Calculated properties

hexagonal-diamond Ge (P63/mmc) (+2.4% biaxial strain in the (10-10) plane) was studied in DFT (PBEsol), where its strain energy per atom equals 12.71 meV/atom and its mean biaxial stress (tension positive) equals 3.536 GPa.
Within DFT-LDA, Zn5SSe3Te (Imm2) (remark: doubtful: it includes the strain energy of another functional's geometry) is found to have an E_f of -0.62 eV per atom.
MgCdSnGeO6 (R3) (-1.5% biaxial strain in the (0001) plane) was studied in PET-OMat-S (machine-learned potential), where its strain energy per atom equals 5.637 meV/atom and its mean biaxial stress (tension positive) equals -5.317 GPa.
AuScO2 (R-3m) was studied in PET-OMat-S (machine-learned potential), where its G_VRH equals 35.38 GPa, its VRH-averaged elastic modulus E equals 97.13 GPa, its c11 equals 181.6 GPa, its c12 equals 59.11 GPa, its c13 equals 101.1 GPa and its c33 equals 331.2 GPa.
HfRuPdSi2 (I-4m2, No. 119) was studied in DFT (PBEsol), where its mean atomic volume equals 15.1 A^3/atom.
Within DFT (PBE), TaNbO5 (Pmn21, No. 31) is found to have an average electron effective mass of 0.61 m₀.
A free-standing 2D crystal of WSSe (-1.5% equibiaxial in-plane strain) was studied in MS2, where its strain energy per atom equals 7.623 meV/atom and its average in-plane stress (tensile positive) equals -2.729 N/m.
AlBNSb (Pmm2, No. 25) was studied in PW91 (remark: doubtful: it includes the strain energy of another functional's geometry), where its E_f equals -0.09 eV per atom.
bismuth iron oxide (BiFeO3) (R3c, No. 161) (+2% biaxial (10-10) strain at constant perpendicular cell length) was studied in DFT-LDA (remark: doubtful), where its strain energy per atom equals 8.057 meV/atom.
Within DFT (PBEsol), Pt4GeSi3 (Pm, No. 6) is found to have a mean atomic volume of 15.2 A^3/atom.
Within DFT-LDA, YAlPAs (R3m, No. 160) is found to have a mass density of 3.626 g cm⁻³, an average nearest-neighbour interatomic distance of 2.496 Å, a lattice constant a of 4.039 Å, a unit-cell parameter c of 21.57 Å and a ⟨dNN⟩ (Y site, 4-fold coordination) of 2.689 Å.
CrMnB8 (C2/m) (+2.4% uniaxial strain along [100]) was studied in DFT (PBE), where its calculated band gap Eg equals 0.00 eV.
HfNb2Mo3N6 (P-6m2) (P-6m2 order with 0% unlike pairs) was studied in LAK, where its mean density of states in a window of roughly ±0.4 eV centred on EF equals 0.493 states/eV per atom.
Within Stillinger-Weber (force field), Hg6STe5 (Cm, No. 8) is found to have a G_VRH of 15.15 GPa and a VRH-averaged elastic modulus E of 40.90 GPa.
Within r2SCAN meta-GGA, a sheet of As2Se3 (+2.4% uniaxial strain in its plane, at right angles to a shortest lattice vector) is found to have an electron affinity of 4.53 eV.
InAl2As3 (Imm2, No. 44) was studied in r2SCAN meta-GGA, where its mean atomic volume equals 24.6 A^3/atom.
Within r2SCAN meta-GGA, NbPtSi (F-43m, No. 216) (under 16 GPa pressure) is found to have a mean atomic volume of 16.7 A^3/atom. Experiment gives NbPtSi (Pnma) at ambient pressure a volume of 15.00 Å³/atom (diffraction).
GaAlAs2 (Pmc21, No. 26) was studied in GFN1-xTB (tight binding), where its bulk modulus K equals 61 GPa.
Within GW (G0W0@PBE), Hf2TiO6 (P-3m1, No. 164) (constrained to the Hf2ZrO6 lattice) is found to have a calculated band gap Eg of 3.15 eV.
Within HSE03, dialuminum trisulfide (Al2S3) (R-3, No. 148) (constrained to the Cr2S3 lattice) is found to have a calculated band gap Eg of 2.90 eV. Experimentally, unstrained Al2S3 (α, P61) has a band gap of 4.1 eV (300 K).
GeSi3O8 (P2/m) (+2% biaxial strain in the (001) plane) was studied in DFT-LDA, where its average electron effective mass equals 0.41 m₀.
PbBi2ZrO6 (R3, No. 146) (ordering with R3 symmetry, 20% of pairs unlike) was studied in DFT-LDA, where its energy per atom referenced to the R3-ordered phase with 100% unlike pairs equals 20.23 meV/atom.
Within PET-OMAD-S (machine-learned potential), YSc3InN5 (Cm) (-1.5% biaxial strain in the (010) plane) is found to have a mean atomic volume of 11.8 A^3/atom.
CdHgSSe (R3m, No. 160) (uniaxially strained by +2.4% along [0001], zero transverse strain) was studied in LAK, where its strain energy per atom equals 4.170 meV/atom and its tension-positive uniaxial stress equals 2.023 GPa.